orthorhombic perovskite VCaO3
functional: DFT (r2SCAN)
lattice constant a: 5.360 Å
unit-cell edge length b: 7.522 Å
c: 5.315 Å
mass density: 4.309 g/cm3
average nearest-neighbor distance: 2.006 Å
shortest bond length from Ca to its first coordination sphere: 2.368 Å
measured: b = 7.521 Å (on the paper's own axes), density = 4.291 g/cm³ (perovskite type, X-ray cell volume)

TaSe2 (Fmm2)
functional: r²SCAN+D3(BJ)
lattice constant a: 3.457 Å
unit-cell edge length b: 13.03 Å
c: 5.955 Å
mass density: 8.389 g/cm3
average nearest-neighbor distance: 2.589 Å
shortest bond length from Se to its first coordination sphere: 2.589 Å
measured: TaSe2 (2H, P63/mmc): density = 8.66 g/cm³